Simulation summary

| Compound | Space group | Case | Theory | Remark | Result | experiment |
|---|---|---|---|---|---|---|
| hexagonal TaNb₂Sn₃Se₆ | P6̄2m | - | MACE-MPA-0 (machine-learned potential) | - | G_VRH 23.36 GPa; modulus of elasticity (Hill average) 62.22 GPa; highest Gamma-point phonon wavenumber of the calculated cell 290.8 1/cm; alloy formation enthalpy from the P6̄m2 parent compounds TaSnSe₂ and NbSnSe₂ -2.060 meV/atom; polycrystalline Poisson's ratio ν (Hill average) 0.332 | - |
| rhombohedral KLi₂As | R3m | - | hybrid DFT (HSE06) | - | calculated minimum vertical band gap 0.883 eV | - |
| monoclinic YCuAg | C2/m | - | DFT-PBEsol | - | V/N 19.0 Å3/atom | - |
| CuAu-ordered CuInS₂ | - | - | DFT-PBEsol | - | second-order elastic constant C44 35.73 GPa; polycrystalline Poisson's ratio ν (Hill average) 0.345; isotropic aggregate VP 4.805 km/s; transverse sound velocity vt of the polycrystalline aggregate 2.338 km/s; Debye temperature (elastic) 284.6 K | CuInS2 (I-42d): Debye temperature = 273 K (T -> 0 K) |
| trigonal Pt₂SSe₂Te | P3m1 | - | r²SCAN+rVV10+SOC | - | electronic density of states near the Fermi level (within about 0.2 eV) 0.259 states/eV per atom | - |
| monoclinic NbS₂ | C2/m | - | HSE06+D3(BJ) | - | electronic density of states near the Fermi level (within about 0.4 eV) 0.400 states/eV per atom | - |
| rhombohedral BaSe₂O₆ | R3 | - | DFT (LDA) | - | highest Gamma-point phonon wavenumber of the calculated cell 797.6 1/cm | - |
| monoclinic Au₂Al₂SeS₃ | C2 | - | DFT (r2SCAN) | - | V/N 21.9 Å3/atom | - |
| orthorhombic Fe₃Zn | Cmmm | - | optB86b-vdW+SOC | doubtful | electronic density of states near the Fermi level (within about 0.4 eV) 1.060 states/eV per atom; maximum site-projected spin moment 1.746 μB; maximum absolute site-resolved orbital moment m_orb 0.057 μB | - |
| monoclinic BiGaO₃ | Cm | (001)-plane biaxial strain: +2%, cell clamped out of plane | revM06 | - | calculated band gap 5.38 eV | - |
| rhombohedral Ni₂PdCu₃P₆ | R3̄ | - | DFT (r2SCAN) | - | electronic density of states near the Fermi level (within about 0.4 eV) 0.343 states/eV per atom; highest Gamma-point phonon wavenumber of the calculated cell 342.9 1/cm; alloy formation enthalpy from the P3̄m1 parent compounds NiCuP₂ and PdCuP₂ 12.98 meV/atom | - |
| rhombohedral Pd₆Te₃Se | R3 | - | DFT (r2SCAN) | - | electronic density of states near the Fermi level (within about 0.4 eV) 0.363 states/eV per atom; highest Gamma-point phonon wavenumber of the calculated cell 201.4 1/cm; alloy formation enthalpy from the R32 parent compounds Pd₃Te₂ and Pd₃Se₂ 1.389 meV/atom | - |
| Al4CO4 | Cmc21 | -1% uniaxial strain along [010] | DFT (r2SCAN) | - | lowest zone-centre optic mode frequency (negative when imaginary) 159.6 1/cm; mean electronic dielectric constant ε∞ 3.149; isotropically averaged refractive index n(λ → ∞) 1.774 | unstrained Al4CO4 (orthorhombic): refractive index = 1.985 (at 589 nm, least principal value) |
| rhombohedral HfZrCO | R3m | - | DFT (r2SCAN) | - | V/N 12.6 Å3/atom | - |
| NiAlGe | F-43m | +2.4% uniaxial strain along [110] | hybrid DFT (HSE06) | without LO-TO splitting | ω_max(Γ) 295 1/cm | - |
| tetragonal ScHfGa₆ | P4/mmm | - | PET-OMat-S (machine-learned potential) | - | formation energy -0.43 eV atom⁻¹ | - |
| beta-BeO | - | biaxially strained by -1% in the (110) plane | CAM-B3LYP | - | calculated band gap 12.74 eV | unstrained BeO (P63mc): band gap = 10.5 eV (300 K, average over anisotropy) |
| V2C | R-3m | on the lattice of Mo2C | PET-OMAD-S (machine-learned potential) | - | lowest zone-centre optic mode frequency (negative when imaginary) 250.8 1/cm | - |
| tetragonal Pd₄Mg₃Al | I4/mmm | - | DFT (r2SCAN) | - | electronic density of states near the Fermi level (within about 0.2 eV) 0.390 states/eV per atom | - |
| triclinic BaCu₂SiS₃Se | P1 | with the lattice vectors of BaCu₂GeS₃Se | PET-MAD-S 1.6 (machine-learned potential) | without LO-TO splitting | ω_max(Γ) 488 1/cm | - |
| AlB2-type MnB₂ | - | - | DFT (LDA) | - | V/N 7.2 Å3/atom | volume = 7.92 Å³/atom (diffraction) |
| tetragonal WZnAl₂ | I4̄m2 | P = 15 GPa | DFT-PBEsol | - | lowest zone-centre optic mode frequency (negative when imaginary) 157.0 1/cm | - |
| cubic TiPtSi | F4̄3m | biaxially strained by +0.5% in the (001) plane | DFT-PBEsol | - | strain energy 0.504 meV/atom; direction-averaged in-plane stress σip (positive for tension) 1.089 GPa | - |
| tetragonal Ti₂Rh | I4/mmm | - | SG4 | without LO-TO splitting | ω_max(Γ) 349 1/cm | - |